1. SiO2 [P3221], at 9 GPa: hybrid DFT (HSE06) calculated minimum vertical band gap 8.399 eV; vs experiment: SiO2 (P42/mnm) at ambient pressure: optical gap 8.75 eV (single crystal, 290 K, optical absorption threshold)
2. Mg2CdPbO4 [P4mm, #99]: r²SCAN+rVV10 (remark: doubtful: it includes the strain energy of another functional's geometry) E_form -1.79 eV/atom
3. Bi5SbSe2Te7 [P3m1, #156]: r²SCAN+D3(BJ) atomic volume 33.2 Å3/atom
4. L11 PtAg [R-3m]: WC near-Fermi-level density of states (DOS, window half-width ≈ 0.2 eV) 0.405 states/eV per atom, ⟨vF⟩ 8.344 10⁵ m/s
5. Pt3Au [Pm-3m]: DFT (LDA) lowest optical-branch frequency at the BZ center (negative for an imaginary mode) 118.7 cm^-1
6. MnCoNiAl [P4mm]: DFT-PBEsol atomic volume 11.6 Å3/atom
7. K2CoPtF6 [P4/mmm, #123]: DFT-PBEsol (remark: doubtful: a missing or small moment may come from starting with too little spin, or none) net magnetization 0.25 μB/atom
8. Fe8Co7Ni [P4/mmm], -2% biaxial strain in the (001) plane: PET-OMat-S (machine-learned potential) strain energy 3.042 meV/atom, mean in-plane stress (negative in compression) -1.981 GPa
9. ordered InP0.625As0.375 [Pm, #6], +0.8% axial strain in the [100] direction: DFT-PBE (remark: doubtful: the gap is so narrow that the bands may be crossed or inverted) calculated bandgap energy 0.02 eV
10. wurtzite indium antimonide: PBE+D3(BJ) B0 42 GPa; vs experiment: InSb (zincblende, F-43m): bulk modulus 47 GPa
11. HfVO4 [P4/mmm], at 12 GPa: DFT-PBEsol net magnetization 0.17 μB/atom
12. ordered Hf0.5Zr0.5N [P-6m2, #187], under biaxial strain of +3% in the (11-20) plane: DFT-PBE lattice parameter a 3.231 Å, c-axis lattice parameter 5.633 Å, density 9.931 g/cm3, nearest-neighbor distance averaged over all atoms 2.287 Å, shortest Zr–X distance (X in the first shell) 2.315 Å, maximum first-shell Zr–neighbour separation r_max 2.384 Å
13. WRuO4 [Cmmm, #65]: DFT-PBE near-Fermi-level density of states (DOS, window half-width ≈ 0.2 eV) 0.498 states/eV per atom
14. ordered Sc0.75Al0.25N [Cmmm, #65]: GW (G0W0@PBE) calculated bandgap energy 1.08 eV
15. TaW [Cmmm], -4.5% uniaxial strain along [010], other dimensions held: DFT (r2SCAN) (remark: without LO-TO splitting) highest Γ-point phonon frequency 213 cm^-1
16. cubic rubidium lead bromide: DFT-PBEsol B0 21 GPa
17. ordered Sn0.5Ge0.5O [P4/nmm, #129], under biaxial strain of -3% in the (001) plane: rev-vdW-DF2 lowest optical-branch frequency at the BZ center (negative for an imaginary mode) 52.16 cm^-1
18. HfNbN2 [P4/mmm, #123]: DFT-PBE near-Fermi-level density of states (DOS, window half-width ≈ 0.2 eV) 0.436 states/eV per atom
19. ordered AlP0.5As0.5 [P-4m2, #115]: r²SCAN+D3(BJ) (remark: doubtful: it includes the strain energy of another functional's geometry) relative energy vs. the Cm polymorph -0.30 meV/atom
20. ordered W0.5Mo0.5N [Pmm2, #25], under biaxial strain of +3% in the (001) plane, other dimensions fixed: DFT-PBE calculated bandgap energy 0.00 eV
21. perovskite sodium zinc fluoride, under biaxial strain of +3% in the (001) plane: CHGNet 0.3.0 (machine-learned potential) strain energy 7.260 meV/atom, mean in-plane stress (negative in compression) 2.982 GPa
22. ordered Hf0.25Zr0.25Ti0.5O2 [C222, #21]: DFT (r2SCAN) lattice parameter a 5.507 Å, cell length b 10.11 Å, c-axis lattice parameter 5.507 Å, density 5.344 g/cm3, nearest-neighbor distance averaged over all atoms 1.985 Å
23. hexagonal cadmium telluride: GW (G0W0@PBE) calculated bandgap energy 1.30 eV; vs experiment: CdTe (P63mc): band gap 1.47 eV (film, UV-Vis absorption)
24. BaK2S2 [P-3m1, #164]: PET-OMAD-S+D3(BJ) (machine-learned potential) B0 31 GPa